| Crystal | Symmetry | Case | Functional | Remark | Result | measured |
|---|---|---|---|---|---|---|
| kyanite (Al2SiO5) | P-1 | under biaxial strain of +2% in the (001) plane, other dimensions fixed | DD-r2SCANH | doubtful: a label or description may not fit the structure that was computed | theoretical Eg (direct) 9.360 eV | unstrained Al2SiO5 (kyanite, P-1): band gap = 9.4 eV (300 K, normal-incidence specular reflectance) |
| cadmium mercury zinc telluride Cd3Hg2ZnTe6 | P3m1 | - | TASK | - | theoretical Eg (direct) 0.862 eV | - |
| TiSiC2 | P-4m2 | - | HISS | - | theoretical Eg (direct) 2.252 eV | - |
| copper aluminum indium selenide CuAl3In2Se8 | P-4 | - | GW (G₀W₀@HSE06) | - | theoretical Eg (direct) 1.933 eV; median optical transition energy 6.577 eV | - |
| W3S2Se4 | P3m1 | - | r2SCAN+rVV10 | - | theoretical Eg (direct) 0.855 eV | - |
| BaSr4O5 | C2/m | - | HSE | - | theoretical Eg (direct) 4.455 eV | - |
| SbSc3Se6 | P21/m | - | HSE06+D3(BJ) | - | theoretical Eg (direct) 1.662 eV | - |
| C7H5Br2NO2 | P-1 | - | HSE06+D3(BJ) | - | theoretical Eg (direct) 3.842 eV; directionally averaged hole effective mass (harmonic mean) 2.914 m₀ | - |
| SbAlCl6 | C2/m | - | GW (G₀W₀@r2SCAN) | - | theoretical Eg (direct) 6.123 eV | - |
| InAl4BP6 | Cm | - | MN15 | - | theoretical Eg (direct) 3.092 eV; median optical transition energy 7.237 eV | - |
| NiAs-type magnesium telluride | P63/mmc | biaxially strained by +1.5% in the (0001) plane | HSE | - | theoretical Eg (direct) 2.367 eV; directionally averaged hole effective mass (harmonic mean) 0.296 m₀; E_strained − E_unstrained 3.966 meV per atom; mean in-plane stress (negative in compression) 1.532 GPa | unstrained MgTe (F-43m): band gap = 3.6 eV |
| C8H8Br4 | P21/c | at 2 GPa | HSE06+D3(BJ) | - | theoretical Eg (direct) 4.550 eV; directionally averaged hole effective mass (harmonic mean) 1.252 m₀ | - |
| Ba3SrSn2O8 | Amm2 | - | HSE | - | theoretical Eg (direct) 4.473 eV | - |
| potassium gold copper selenide K2AuCuSe2 | C2/m | - | PBEsol+D3 | - | theoretical Eg (direct) 1.528 eV | - |
| SbNO2Cl6 | Cmmm | - | r2SCAN+D3(BJ) | doubtful | theoretical Eg (direct) 0.798 eV | - |
| copper niobium sulfide (Cu3NbS4) | I-42m | fixed Cu3NbSe4 cell | PBEsol+SOC | - | theoretical Eg (direct) 0.443 eV | - |
| barium lead selenide BaPb4Se5 | Immm | - | sX-LDA | - | theoretical Eg (direct) 1.289 eV | - |
| ordered Cd0.75Zn0.25S0.5Te0.5 | P3m1 | - | PBE0 | - | theoretical Eg (direct) 1.692 eV | - |
| yttrium zinc tin oxide Y2ZnSnO6 | C2/m | at 2.5 GPa | DD-RSH-CAM | - | theoretical Eg (direct) 5.793 eV; median optical transition energy 11.76 eV | - |
| C4F12O5Sb2 | C2/c | at 2 GPa | rVV10 | - | theoretical Eg (direct) 3.649 eV | - |
| silver cadmium tin sulfide Ag2CdSnS4 | Ama2 | fixed Ag2ZnSnS4 cell | r²SCAN | - | theoretical Eg (direct) 0.503 eV | - |
| Na2Li2TiS2O2 | C2/m | at 12 GPa | HSE | - | theoretical Eg (direct) 1.050 eV; median optical transition energy 6.043 eV | - |
| strontium copper oxide SrCu2O2 | I41/amd | - | DFT-LDA | - | theoretical Eg (direct) 1.752 eV | optical gap = 3.3 eV (tetragonal, direct, approximate) |
| ordered GeSe0.25Te0.75 | Pmc21 | under biaxial strain of +3% in the (001) plane, other dimensions fixed | HSE | - | theoretical Eg (direct) 0.840 eV | - |
| silicon tetrafluoride (SiF4) | I-43m | - | DD-r2SCANH | - | theoretical Eg (direct) 16.21 eV | - |
| Rb2SiSb2 | Ibam | biaxially strained by +0.5% in the (010) plane | DD-r2SCANH | - | theoretical Eg (direct) 1.766 eV | - |
| vacancy-ordered double perovskite cesium tellurium chloride | - | - | DD-r2SCANH | - | theoretical Eg (direct) 4.920 eV | - |
| calcium tin selenide CaSn2Se3 | P-3m1 | - | rSCAN | - | theoretical Eg (direct) 0.537 eV | - |
| montroydite (HgO) | Pnma | +1.5% uniaxial strain along [100], other dimensions held | r2SCAN+rVV10 | - | theoretical Eg (direct) 1.700 eV | - |
| Bi2Si2O7 | C2/m | biaxially strained by +1% in the (001) plane | HSE | - | theoretical Eg (direct) 3.462 eV; directionally averaged hole effective mass (harmonic mean) 0.867 m₀; E_strained − E_unstrained 1.379 meV per atom; mean in-plane stress (negative in compression) 1.664 GPa | - |
| Bi2GeO5 | Cmc21 | uniaxial strain ∥ [010]: -3.6% | BLYP | - | theoretical Eg (direct) 2.785 eV | Bi2GeO5 (orthorhombic, Cmc21): optical gap = 3.35 eV (powder, nanostructure, from absorption edge near 370 nm, nanosheet microflowers, UV-vis diffuse reflectance) |
| calcium copper hafnium sulfide CaCu2HfS4 | I222 | at 3 GPa | HSE | - | theoretical Eg (direct) 1.593 eV; median optical transition energy 5.499 eV | - |